With DFT-PBEsol, we obtain for YInAlN3 (Imm2) a me* of 0.17 mₑ.

With PET-MAD-S 1.6+D3(BJ) (machine-learned potential), we obtain for HfPdSi (Pnma) (at 5 GPa) a softest optical mode frequency at q = 0 (negative if unstable) of 114.4 1/cm.

Calculations on CoNi2WO6 (cobalt nickel tungsten oxide) (#146) with SevenNet-l3i5 (machine-learned potential) yield an elastic constant C44 of 52.19 GPa.

Calculations on Ge2InSb3Te4Se4 (#8) with DFT-PBE (remark: doubtful: it includes the strain energy of another functional's geometry) yield a formation energy per atom of -0.08 eV per atom.

With DFT-r2SCAN, we obtain for ordered InGa0.5Al0.5O3 (#146) (under 5 GPa) an atomic volume of 10.3 Å³/atom.

Calculations on MnGa2PbO6 (P-6m2) with DFT-PBE yield a magnetic moment of 0.39 Bohr magnetons per atom.

Calculations on ordered EuS0.5Te0.5 (#123) with WC (remark: doubtful) yield a DOS within ~0.2 eV of EF of 0.654 states/eV per atom and a spin polarization near EF of 83.77 %.

Calculations on YNi2P2C (#139) with PET-OMat-S (machine-learned potential) yield an elastic constant C44 of 48.85 GPa, a Poisson's ratio νH in the Hill approximation of 0.343, a polycrystalline longitudinal sound velocity of 6.406 km/s, a polycrystalline transverse sound velocity of 3.132 km/s and a Debye temperature from elastic wave velocities of 440.1 K.

With DFT-PBEsol, we obtain for Hf2Zr5N7 (hafnium zirconium nitride) (#12) (ε_biax = -2.4% in the (010) plane) a length of lattice vector a of 10.40 Å, a length of lattice vector b of 3.263 Å, a cell parameter along the c axis of 9.384 Å, a density of 9.549 g/cm3, a mean nearest-neighbour (NN) spacing of 2.202 Å and a shortest N–neighbor distance in the first coordination shell of 2.181 Å.

Calculations on a 2D sheet of ZrCl2 (zirconium dichloride) with HSE06@PBE yield an EA of 3.55 eV.

Calculations on PdNi6 (Immm) with revPBE yield a DOS within ~0.2 eV of EF of 1.591 states/eV per atom, a spin polarization near EF of -80.80 % and a max. atomic spin moment ms of 0.692 Bohr magnetons.

Calculations on Nb2CoCu (Pm) with PET-OMat-S (machine-learned potential) yield a softest optical mode frequency at q = 0 (negative if unstable) of 111.0 1/cm.

With PBE+D3(BJ), we obtain for FeS (P4/nmm) a length of lattice vector a of 3.567 Å, a cell parameter along the c axis of 4.851 Å, a density of 4.729 g/cm3 and a mean nearest-neighbour (NN) spacing of 2.158 Å. Measurements on FeS (P4/nmm) find a = 3.684, c = 5.033 Å (298 K, powder X-ray diffraction) and a density of 4.3 g/cm³ (mackinawite, natural mineral, minor Ni, calculated from X-ray cell).

Calculations on Be2Zn3SeTe4 (#44) with DFT (LDA) yield a me* of 0.38 mₑ.

With DFT-PBEsol, we obtain for zinc-blende hafnium carbide (#216) (ε = +3% along [001], all other strain components zero) a strain energy of 7.177 meV/atom and a uniaxial tensile stress (negative in compression) of 5.417 GPa.

With DFT (LDA), we obtain for intermetallic MgCo2 (#194) (ferromagnetically ordered) a length of lattice vector a of 4.673 Å, a cell parameter along the c axis of 7.672 Å, a density of 6.508 g/cm3 and a mean nearest-neighbour (NN) spacing of 2.447 Å. Experiment gives MgCo2 (P63/mmc) a = 4.855, c = 7.941 Å (powder X-ray diffraction).

Calculations on ordered Ga2S1.5Se1.5 (#10) with WC (remark: doubtful) yield a DOS within ~0.2 eV of EF of 0.203 states/eV per atom.

With DFT (LDA), we obtain for w-BN (P63mc) (+2.4% uniaxial strain along [1-100], other dimensions held) a me* of 0.41 mₑ.

Calculations on La2Mn2O7 (lanthanum manganese oxide) (#227) with DFT-PBEsol yield a hole eff. mass (directional harmonic avg.) of 2.232 mₑ, a Voigt–Reuss–Hill shear modulus of 89.77 GPa, a Young's modulus (Voigt–Reuss–Hill average) of 232.4 GPa, an elastic constant C11 of 286.4 GPa, an elastic constant C12 of 139.6 GPa and an elastic constant C44 of 102.7 GPa.

Calculations on rock-salt TiN (Fm-3m) (+1.6% uniaxial strain along [111]) with DFT-PBEsol yield a length of lattice vector a of 4.218 Å, a density of 5.479 g/cm3, a mean nearest-neighbour (NN) spacing of 2.109 Å, a shortest Ti–neighbor distance in the first coordination shell of 2.109 Å, a longest Ti–neighbour distance in the first coordination sphere of 2.109 Å and a mean strain normal to the load axis of -0.402 %. When unstrained TiN (Fm-3m) is measured, a = 4.24 Å. When unstrained TiN (cubic (fcc), Fm-3m) is measured, the density is 5.4 g/cm³.

With PET-OMAD-S (machine-learned potential), we obtain for SnHfO4 (tin hafnium oxide) (#113) an atomic volume of 12.3 Å³/atom.

With MACE-MPA-0 (machine-learned potential), we obtain for CrAl5 (P6322) a softest optical mode frequency at q = 0 (negative if unstable) of 120.2 1/cm.

Calculations on Y2O3 (yttria) (#115) with DFT-PBEsol yield a bulk elastic modulus of 117 GPa. In experiments on Y2O3 (Ia-3), the bulk modulus is 146 GPa (powder, equation of state).

With PET-OMAD-S (machine-learned potential), we obtain for SnHfGe2 (R3m) an atomic volume of 22.3 Å³/atom.